Calculated properties

Formula & Space group & Case & Theory & Cell volume per atom [Å³/atom] & experiment \\
\hline
CuAlCr4S8 & #216 & - & PET-OMat-S (machine-learned potential) & 17.6 & - \\
α-divanadium pentoxide & #59 & -2.4% biaxial strain in the (001) plane & r2SCAN & 12.6 & unstrained V2O5 (Pmmn): volume = 12.80 Å³/atom (292 K, diffraction) \\